{"compound": "AlIn3N2PAs", "space_group": "P1", "system": "-2% uniaxial strain along [001]", "method": "DFT (r2SCAN)", "E_strained − E_unstrained [meV atom⁻¹]": 2.950, "longitudinal stress in uniaxial tension (+) or compression (−) [GPa]": -2.442}
{"compound": "Ba2TaNbO7", "space_group": "Cm", "method": "MACE-MPA-0+D3(BJ) (machine-learned potential)", "VRH shear modulus G [GPa]": 18.09, "Young's modulus (Voigt–Reuss–Hill average) [GPa]": 48.57, "highest Γ-point phonon frequency of the simulation cell [cm⁻¹]": 866.8, "Hill-averaged Poisson ratio": 0.343, "polycrystalline P-wave velocity [km/s]": 3.958, "isotropic aggregate V_S [km/s]": 1.937}
{"compound": "triclinic Ag1 Cu1 Hg1 Se1 Si1 Te3", "space_group": "P1, triclinic", "system": "using the NaAgHgSiSeTe3 cell parameters", "method": "hybrid DFT (HSE06)", "calculated band gap [eV]": 0.82}
{"compound": "orthorhombic As1 Ga3 Sb2", "space_group": "Imm2, orthorhombic", "method": "CAM-B3LYP", "calculated band gap [eV]": 2.86}
{"compound": "CoPt3O6", "space_group": "Cmmm", "system": "at 2 GPa", "method": "DFT (r2SCAN)", "remark": "not the ground state", "V/N [Å3/atom]": 11.0}
{"compound": "MnCoSi2", "space_group": "P4/mmm", "method": "DFT (r2SCAN)", "density of states within about 0.4 eV of the Fermi energy [states/eV per atom]": 0.266}
{"compound": "cubic Hg1 K1 Na1 Te1", "space_group": "F-43m, cubic", "method": "DFT (r2SCAN)", "conduction-band effective mass [m_e]": 0.30}
{"compound": "tetragonal B1 K1 N2 Na2", "space_group": "I4/mmm, tetragonal", "method": "TASK", "calculated band gap [eV]": 4.56}
{"compound": "tetragonal Cu2 Ge1 Te4 Zn1", "space_group": "I-4, tetragonal", "system": "under uniaxial strain of +2% in the [100] direction, other dimensions fixed", "method": "DFT (r2SCAN)", "softest optical mode frequency at q = 0 (negative if unstable) [cm⁻¹]": 57.34}
{"compound": "tetragonal Ge1 Mg1 N2", "space_group": "I-42d, tetragonal", "system": "pressure: 9 GPa", "method": "DFT-PBEsol", "calculated band gap [eV]": 2.92, "observed": "Ge1 Mg1 N2 (Pna21): band gap = 4.28 eV (film, optical transmittance)"}
{"compound": "akimotoite (MgSiO3)", "space_group": "R-3, rhombohedral", "system": "under uniaxial strain of +1.5% in the [1-100] direction, other dimensions fixed", "method": "DFT-PBEsol", "softest optical mode frequency at q = 0 (negative if unstable) [cm⁻¹]": 272.9, "average high-frequency dielectric constant": 3.223, "long-wavelength refractive index n_∞ averaged over polarisation directions": 1.795, "observed": "unstrained MgSiO3 (Pbca): electronic permittivity = 2.69 (along b, 60 K, polarised infrared reflectance); unstrained MgSiO3 (clinoenstatite, P21/c): refractive index = 1.66 (at 589 nm)"}
{"compound": "tetragonal Hg1 Li2 S2", "space_group": "I4/mmm, tetragonal", "method": "BEEF-vdW", "V/N [Å3/atom]": 21.0}
{"compound": "triclinic Cs3 Cu1 F6", "space_group": "P-1, triclinic", "system": "pressure: 6 GPa", "method": "PBEsol+U", "largest single-site spin moment (m_max) [Bohr magnetons]": 1.170}
{"compound": "tetragonal P2 Pb1 Zn1", "space_group": "I-42d, tetragonal", "system": "+3% biaxial strain parallel to (001)", "method": "DFT-PBEsol", "V/N [Å3/atom]": 24.1}
{"compound": "tetragonal Cu1 Ga1 Mg4", "space_group": "I422, tetragonal", "system": "-3% biaxial strain parallel to (100)", "method": "HSE03", "density of states within about 0.2 eV of the Fermi energy [states/eV per atom]": 0.351, "half-trace of the in-plane stress tensor (compression negative) [GPa]": -0.923}
{"compound": "tetragonal Cu2 In1 Mg1", "space_group": "P4/mmm, tetragonal", "method": "DFT-PBEsol", "incompressibility [GPa]": 91}
{"compound": "tetragonal Ni1 Rh2 Zn3", "space_group": "P4/mmm, tetragonal", "system": "using the NiAu2Zn3 cell parameters", "method": "DFT (r2SCAN)", "phonon-limited in-plane resistivity ρ_ab at 300 K [μΩ-cm]": 9.098, "c-axis electron-phonon resistivity at 300 K [μΩ-cm]": 12.41, "electron-phonon mass enhancement parameter λ": 0.186, "electron mean free path (EMFP) at 300 K [nm]": 13.11}
{"compound": "rhombohedral Bi1 Na1 Se1 Te1", "space_group": "R3m, rhombohedral", "method": "vdW-DF-C09", "softest optical mode frequency at q = 0 (negative if unstable) [cm⁻¹]": 78.57}
{"compound": "orthorhombic Co1 Ir1 Nb1 Ru1", "space_group": "Pmmm, orthorhombic", "system": "+1.6% biaxial strain parallel to (001)", "method": "DFT (r2SCAN)", "V/N [Å3/atom]": 14.0}
{"compound": "tetragonal Ag8 Cr1", "space_group": "I4/mmm, tetragonal", "method": "DFT-PBEsol", "total magnetic moment per atom [μB per atom]": 0.48}
{"compound": "cubic Al1 Cu1 Pd1 Zr1", "space_group": "F-43m, cubic", "method": "DFT (r2SCAN)", "formation energy per atom [eV/atom]": -0.63}
{"compound": "tetragonal Al1 Ga1 Po1 Se4", "space_group": "I-4, tetragonal", "method": "r2SCAN+D4", "softest optical mode frequency at q = 0 (negative if unstable) [cm⁻¹]": 81.41, "average high-frequency dielectric constant": 7.944, "long-wavelength refractive index n_∞ averaged over polarisation directions": 2.818, "birefringence (n_e − n_o)": -0.464}
{"compound": "monoclinic Hf1 O6 Zr2", "space_group": "Cm, monoclinic", "method": "DFT-PBEsol", "formation energy per atom [eV/atom]": -3.42}
{"compound": "trigonal Bi1 In4", "space_group": "P-3m1, trigonal", "system": "under uniaxial strain of +1.6% in the [1-100] direction, other dimensions fixed", "method": "DFT (r2SCAN)", "remark": "without LO-TO splitting", "highest-frequency Γ mode without LO–TO splitting [cm⁻¹]": 109}
{"compound": "TaNb3Se2", "space_group": "P4mm", "method": "HSE03+SOC", "density of states within about 0.4 eV of the Fermi energy [states/eV per atom]": 0.479}
{"compound": "trigonal Ir1 Na1 S2", "space_group": "P-3m1, trigonal", "method": "TASK", "conduction-band effective mass [m_e]": 0.50}
{"compound": "tetragonal Ag1 S2 Sc1", "space_group": "I-42d, tetragonal", "method": "PET-MAD-S 1.6 (machine-learned potential)", "elastic tensor component C44 [GPa]": 9.80, "highest Γ-point phonon frequency of the simulation cell [cm⁻¹]": 344.1, "Hill-averaged Poisson ratio": 0.437, "polycrystalline P-wave velocity [km/s]": 4.208, "isotropic aggregate V_S [km/s]": 1.409, "Debye characteristic temperature from elastic data [K]": 165.0}
{"compound": "cubic F6 Hf1 Mg1", "space_group": "Fm-3m, cubic", "method": "MGGAC", "calculated band gap [eV]": 8.54}
{"compound": "cubic Ba1 H6 Os1 Sr1", "space_group": "F-43m, cubic", "method": "MS1", "formation energy per atom [eV/atom]": -0.59}
{"compound": "MgCu2S2", "space_group": "P-3m1", "method": "PET-OMAD-S (machine-learned potential)", "formation energy per atom [eV/atom]": -0.66}
{"compound": "Cs2K2Cd2Te3Se", "space_group": "C2", "method": "DFT (LDA)", "remark": "doubtful: it includes the strain energy of another functional's geometry", "formation energy per atom [eV/atom]": -0.70}
{"compound": "cubic Li1 Rh1 Sn1 Zr1", "space_group": "F-43m, cubic", "system": "-0.75% biaxial strain parallel to (001)", "method": "evGW@r2SCAN", "calculated min. direct gap [eV]": 2.195}